Computed values

compound  space group  measured  functional  remark  formation energy from the elements [eV atom⁻¹]
LiRuBi<sub>2</sub>O<sub>6</sub>  R3  -  r2SCAN  not the ground state  -1.38
AlSc<sub>3</sub>O<sub>6</sub>  R3  -  HSE06  doubtful: it includes the strain energy of another functional's geometry  -3.54
Sc<sub>2</sub>S<sub>3</sub>  C2/m  Sc2S3 (Fddd): formation enthalpy = -1171.5 kJ/mol (298 K)  r2SCAN+D3(BJ)  -  -2.25
YTaO4  C2/m  YTaO4 (M' monoclinic, P2/c): formation enthalpy = -2067 kJ/mol (powder, 298 K, oxide melt solution calorimetry with literature oxide enthalpies)  r2SCAN+D3(BJ)-ATM  -  -3.48
HfScCu  P4/nmm  -  HSE06  doubtful: it includes the strain energy of another functional's geometry  -0.12
SrMoAsO6  P312  -  PBEsol  -  -2.06
VWIr<sub>2</sub>  Cmmm  -  HSE06  -  -0.46
AgCu<sub>2</sub>Sn  P4mm  -  SCAN  doubtful: it includes the strain energy of another functional's geometry  0.13